At the BEEF-vdW level, Ni<sub>2</sub>IrGe<sub>4</sub> (space group R-3m) shows a density of states within about 0.2 eV of the Fermi level of 0.365 states/eV per atom.

According to DFT (r2SCAN), TaNO (space group I41md) (-3% biaxial strain in the (001) plane) has an energy relative to the unstrained cell of 27.12 meV/atom and a mean in-plane stress, positive in tension of -10.30 GPa.

According to GFN1-xTB (tight binding), B<sub>3</sub>N<sub>2</sub>P (space group R32) (remark: without LO-TO splitting) has a highest zone-center phonon of 1146 cm-1.

According to HISS, AlCuTiPt (space group P4<sub>2</sub>/mmc) has a computed band gap of 0.00 eV.

According to DFT (r2SCAN), Rh<sub>10</sub>ScZr (space group C2/m) (-0.75% uniaxial strain along [100]) has a longest distance from Zr to its first shell of neighbours of 2.809 Å and a mean transverse strain of 0.267 %.

At the DFT (LDA) level, GaAlNa<sub>2</sub>S<sub>4</sub> (space group I-4) shows an elastic Debye temperature of 233.5 K.

In the lab, CaAl2O4 (orthorhombic) shows a formation enthalpy of -2326 kJ/mol, or -3.444 eV/atom. According to vdW-DF, CaAl2O4 (space group P21/m) has a formation energy of -3.34 eV/atom.

According to DFT (PBEsol), Rh<sub>2</sub>MoTi<sub>3</sub> (space group P4/mmm) has a bulk modulus of 201 GPa.

At the DFT (r2SCAN) level, PbTa2O6 (space group P4/mmm) (remark: doubtful: two programs disagree under PBEsol) shows a lowest optical phonon at the zone centre (negative if imaginary) of -57.13 cm⁻¹.

According to DFT (LDA), CSi<sub>9</sub> (space group R3m) (remark: doubtful: it includes the strain energy of another functional's geometry) has a formation energy of 0.21 eV/atom.

According to SevenNet-l3i5 (machine-learned potential), Y<sub>2</sub>CuS<sub>3</sub> (space group P-3m1) (remark: without LO-TO splitting) has a highest zone-center phonon of 292 cm-1.

At the DSH level, HfAg<sub>2</sub>LiNaS<sub>4</sub> (space group P-42m) shows a computed band gap of 3.76 eV.

According to DFT (LDA), Sc<sub>2</sub>Y<sub>2</sub>CSb<sub>2</sub> (space group I4/mmm) has a formation energy of -1.06 eV/atom.

According to SevenNet-l3i5 (machine-learned potential), Y3ZnIn2Al3 (space group P-62m) has a shear modulus (Hill average) of 23.01 GPa, a Young's modulus (Hill average) of 61.97 GPa, an elastic constant C11 of 87.55 GPa, an elastic constant C12 of 52.29 GPa, an elastic constant C13 of 55.73 GPa and an elastic constant C33 of 106.6 GPa.

In the lab, ThCl4 (I41/amd) shows a volume of 26.98 Å³/atom (diffraction). At the DFT (r2SCAN) level, ThCl<sub>4</sub> (space group I4<sub>1</sub>/amd) shows a volume of 27.7 Å³/atom.

According to MACE-MPA-0 (machine-learned potential), Zn<sub>2</sub>CaK<sub>2</sub>Te<sub>4</sub> (space group C2/m) has a volume of 34.2 Å³/atom.

In experiments on Zn0.75Mg0.25S (alloy, P63mc), the band gap is 3.95 eV (film, 300 K, optical transmission). According to GW (G0W0@r2SCAN), Zn<sub>3</sub>MgS<sub>4</sub> (space group P-43m) (-3% biaxial strain in the (001) plane) has a computed smallest direct gap of 3.941 eV.

At the DD-r2SCANH level, SeO<sub>2</sub> (space group Pmc2<sub>1</sub>) (+2% uniaxial strain along [010]) shows a computed band gap of 6.40 eV.

At the DFT (PBEsol) level, Au3AlGa2O6 (space group C2/m) shows a density of 10.13 g/cm³, a mean distance to the nearest neighbour of 1.977 Å, a lattice constant a of 5.136 Å, a lattice constant b of 8.895 Å, a lattice constant c of 6.358 Å and a β of the conventional cell of 105.6 °.

According to DFT (LDA), AuRhHf<sub>2</sub> (space group P4/mmm) (on the lattice of Hf2RhZn) has a density of states within about 0.2 eV of the Fermi level of 0.915 states/eV per atom and a mean Fermi velocity of 4.672 10⁵ m/s.

According to r2SCAN+D3(BJ)-ATM, LaMgNO (space group Pmc2<sub>1</sub>) has a volume of 16.2 Å³/atom.

According to PET-MAD-S 1.6 (machine-learned potential), Ga<sub>3</sub>ZnTi<sub>2</sub> (space group R-3m) has a volume of 15.1 Å³/atom.

According to hybrid DFT (HSE06), GaPdBaSi<sub>2</sub> (space group I4mm) (remark: without LO-TO splitting) has a highest zone-center phonon of 284 cm-1.

At the DFT (PBEsol) level, L12 Pd<sub>3</sub>Cr (space group Pm-3m) (+4.5% shear strain between [110] and [001]) (remark: not the ground state) shows a density of states within about 0.2 eV of the Fermi level of 1.307 states/eV per atom, a mean Fermi velocity of 2.558 10⁵ m/s, a spin polarisation near the Fermi level of 57.71 %, a largest spin moment on one atom of 2.687 μB, an energy relative to the unstrained cell of 10.61 meV/atom and a shear stress of 5.331 GPa.

At the DFT (PBEsol) level, weberite-type TaLa<sub>3</sub>O<sub>7</sub> (-1% uniaxial strain along [100]) shows a volume of 14.6 Å³/atom.

Measurements on Ca3SiO (Imma) find a band gap of 0.87 eV (powder, diffuse reflectance). At the DFT (PBEsol) level, Ca3SiO (space group Imma) shows a computed band gap of 0.00 eV.

At the DFT (r2SCAN) level, VGeO<sub>4</sub> (space group I-4) (-3% uniaxial strain along [001], other dimensions held) shows a lowest optical phonon at the zone centre (negative if imaginary) of 137.5 cm⁻¹.

At the DFT (PBEsol) level, Ga<sub>4</sub>LaSr (space group I-4m2) shows a density of states within about 0.2 eV of the Fermi level of 0.781 states/eV per atom, a shear modulus (Hill average) of 34.55 GPa, a Young's modulus (Hill average) of 87.12 GPa, an elastic constant C11 of 81.81 GPa, an elastic constant C12 of 59.39 GPa and an elastic constant C13 of 31.88 GPa.

According to hybrid DFT (HSE06), rutile MoO<sub>2</sub> (+2.4% shear strain between [110] and [001]) has a density of states within about 0.2 eV of the Fermi level of 0.074 states/eV per atom, a spin polarisation near the Fermi level of 100 %, a largest spin moment on one atom of 1.355 μB, an energy relative to the unstrained cell of 2.136 meV/atom and a shear stress of 2.539 GPa.

According to DFT (PBEsol), Nb2ZnC (space group P63/mmc) (-1% biaxial strain in the (10-10) plane) has a density of states within about 0.2 eV of the Fermi level of 0.377 states/eV per atom, an energy relative to the unstrained cell of 2.921 meV/atom and a mean in-plane stress, positive in tension of -3.236 GPa.

According to PBEsol+DMFT, ZrNbN2 (space group P4/mmm) has a largest lasting moment of a d shell in the paramagnet of 0.132 μB, a largest instantaneous moment of a d shell of 1.608 μB and a mass enhancement of the quasiparticles of 1.108.

According to SevenNet-0 (machine-learned potential), HfCaGeO<sub>5</sub> (space group C2/c) has a volume of 13.6 Å³/atom.